* Bi2Pt2O7 (Fd-3m): r2SCAN shear modulus 83 GPa, Young's modulus 218 GPa
* tetragonal CaCoSi (P4/nmm, tetragonal): r2SCAN density 3.86 g/cm³, energy above competing phases 8 meV/atom, cohesive energy 4.30 eV/atom, states at Fermi level 0.43 per eV per atom
* orthorhombic CoPd5 (Cmmm, orthorhombic): r2SCAN shear modulus 65 GPa, Young's modulus 174 GPa
* Ta5Si8 (I4/mcm): r2SCAN magnetic moment 0.00 μB/atom
* monoclinic Nd2ThPt2 (C2/m, monoclinic): r2SCAN (remark: 4f moments left out) magnetic moment 0.11 μB/atom
* Ba4NiFeMo2O12 (P4/mmm), (101) surface: learned potential, on a structure that it relaxed and DFT didn't adsorption energy of O by a learned potential, on a structure that it relaxed and DFT didn't 0.79 eV, adsorption energy of CO by a learned potential, on a structure that it relaxed and DFT didn't -1.50 eV, adsorption energy of O less that of CO by a learned potential, on a structure that it relaxed and DFT didn't 2.30 eV
* orthorhombic Sr2Zn3In5(101) surface (Ibam, orthorhombic): r2SCAN surface energy 0.70 J/m2
* orthorhombic Ca3Y3Ir4Ge2Si4 (Amm2, orthorhombic): r2SCAN density 7.48 g/cm³, cohesive energy 5.56 eV/atom, states at Fermi level 0.282 per eV per atom
* triclinic TaTe2Cl6 (P-1, triclinic): r2SCAN+rVV10 volume 28.2 Å³/atom [experimental value: volume 28.74 Å³/atom (diffraction)]
* Ba4La2Cu5TiO14 (P4/mmm), (001) surface: r2SCAN surface energy 0.73 J/m2
* tetragonal CsCuMoO4 (I-4, tetragonal): r2SCAN+U bulk modulus 25 GPa
* SrCu2Si (P63/mmc): r2SCAN, from the Fermi surface mean plasma frequency 5.00 eV